Computed values

With PET-OMat-S (machine-learned potential), we obtain for AlAs2Bi2Ga3 (space group P3m1) a heat of formation of -0.11 eV/atom.
With MACE-MPA-0 (machine-learned potential), we obtain for BeSTe3Zn3 (space group R3m) an average volume per atom of 25.6 Å^3/atom.
Calculations on TiPtCu2 intermetallic (space group P4/mmm) with DFT (PBEsol) yield a calculated VBM–CBM gap of 0.00 eV.
Calculations on Y3PdMg2 (space group P4/mmm) with HSE06 hybrid DFT yield a calculated VBM–CBM gap of 0.00 eV.
With DFT (PBEsol), we obtain for AsCo2LaSb (space group Fmm2) an average volume per atom of 18.1 Å^3/atom.
With HISS, we obtain for GeHgSeTe (space group P-6m2) a calculated VBM–CBM gap of 0.00 eV.
With PBEsol+DMFT, we obtain for Heusler Co2GeTi ((110) plane strained biaxially by +1%) a calculated VBM–CBM gap of 0.00 eV.
With DFT-LDA, we obtain for calcium iridium ruthenium silicide (CaIrRuSi2) (space group I-4m2) (cell parameters taken from CaIrRuGe2) a DOS within ~0.2 eV of EF of 0.475 states/eV per atom.
Calculations on C2N3Ti5 (space group P-6m2) with DFT (PBEsol) yield an average volume per atom of 9.9 Å^3/atom.
With DFT (PBEsol), we obtain for Cd5SSe3Te (space group R3m) an average volume per atom of 22.7 Å^3/atom.
With DSH, we obtain for Br3Cl5Sr4 (space group Pm) a calculated minimum vertical band gap of 8.044 eV.
With PET-MAD-S 1.6 (machine-learned potential), we obtain for BaLaIr intermetallic (space group P3m1) a B0 of 29 GPa.
Calculations on barium strontium gallium oxide (Ba2SrGa2O6) (space group C2/m) with r2SCAN meta-GGA yield a me* of 0.45 m_e.
With TASK, we obtain for solid hydrogen peroxide (HO) ((110) plane strained biaxially by +2.4%, remaining dimensions unchanged) a calculated VBM–CBM gap of 6.49 eV.
With r2SCAN meta-GGA, we obtain for rubidium sodium hydride (RbNa2H3) (space group Immm) (ε = +1.5% along [001], all other strain components zero) (remark: without LO-TO splitting) a maximum zone-center phonon frequency (no LO-TO splitting) of 869 cm-1.
With r2SCAN+D4, we obtain for Hg3I2Sb2 (space group P-1) a DOS within ~0.2 eV of EF of 0.063 states/eV per atom.
With HSE06 hybrid DFT, we obtain for MgTe (space group P42/mnm) (at 2 GPa) an average volume per atom of 33.3 Å^3/atom. In experiments on MgTe (P63mc) at ambient pressure, the volume is 32.42 Å³/atom (diffraction).
With DFT-LDA, we obtain for ScAl2 (space group P6/mmm) a heat of formation of -0.50 eV/atom. Experiment gives ScAl2 (Fd-3m) a formation enthalpy of -141.6 kJ/mol (reaction calorimetry).
With r2SCANh, we obtain for indium gallium nitride (InGaN2) (space group R-3m) a calculated minimum vertical band gap of 1.832 eV. In experiments on In0.5Ga0.5N (alloy, wurtzite, P63mc), the band gap is 1.75 eV (film, 295 K, optical absorption).
Calculations on cesium potassium lanthanum telluride (Cs2KLa3Te6) (space group C2/m) with PET-MAD-S 1.6 (machine-learned potential) (remark: without LO-TO splitting) yield a maximum zone-center phonon frequency (no LO-TO splitting) of 126 cm-1.
Calculations on titanium carbide (Ti2C) (space group P-31m) with PBEsol+DMFT yield a largest lasting magnetic moment of any d shell in the paramagnetic regime of 0.154 Bohr magnetons, a max. instantaneous d moment of 1.578 Bohr magnetons and a mass enhancement m*/m of 1.181.
With rVV10, we obtain for Be4STe3 (space group Pm) a heat of formation of -0.38 eV/atom.
Calculations on scandium aluminum nitride (Sc2AlN3) (space group Pmmn) with DFT-LDA yield an average volume per atom of 10.0 Å^3/atom.
Calculations on Ge2Si3Sn (space group Imm2) with r2SCAN meta-GGA (remark: without LO-TO splitting) yield a maximum zone-center phonon frequency (no LO-TO splitting) of 456 cm-1.
Calculations on niobium titanium carbide (NbTi5C6) (space group P-3m1) (under uniaxial strain of +1.5% in the [0001] direction) with r2SCAN+SOC yield an average volume per atom of 10.4 Å^3/atom.
With DFT (PBEsol), we obtain for hafnium molybdenum gallium carbide (HfMoGaC) (space group P-3m1) a DOS within ~0.2 eV of EF of 0.317 states/eV per atom, a Voigt–Reuss–Hill shear modulus of 116.7 GPa, an E_Hill of 287.2 GPa, a C11 of 324.3 GPa, a C12 of 101.6 GPa and a C13 of 114.3 GPa.
With DFT-LDA, we obtain for FNa3Te (space group Pm-3m) a lowest optical phonon frequency at Γ (imaginary shown as negative) of 115.7 cm-1, a mean high-frequency relative permittivity of 4.271, a n∞ (orientational average) of 2.067 and a ne − no of 0.000.
Calculations on strontium gold silver germanide (SrAu2AgGe) (space group Imm2) with PET-MAD-S 1.6 (machine-learned potential) yield a heat of formation of -0.46 eV/atom.
With HSE06 hybrid DFT, we obtain for Rb2NaGaI4 (space group P2/m) (remark: doubtful) an orientationally averaged effective hole mass (harmonic average) of 1.457 m_e.
With PET-OMAD-S (machine-learned potential), we obtain for ZrAg5 intermetallic (space group P4/mmm) an average volume per atom of 17.4 Å^3/atom.
Calculations on sodium indium phosphide (Na3InP2) (space group Ibam) ((001) plane strained biaxially by -3%, remaining dimensions unchanged) with DSH yield a calculated VBM–CBM gap of 1.97 eV. Experimentally, unstrained Na3InP2 (P21/c) has a band gap of 1.37 eV (powder, UV-Vis reflectance).
Calculations on strontium platinum germanide (SrPtGe2) (space group R-3m) with MACE-MPA-0 (machine-learned potential) yield a C44 of 32.33 GPa, a Poisson's ratio (Voigt–Reuss–Hill average) of 0.343, a longitudinal wave velocity of the polycrystalline aggregate of 3.531 km/s, a transverse sound velocity vt of the polycrystalline aggregate of 1.726 km/s and a Debye temperature from elastic wave velocities of 205.1 K.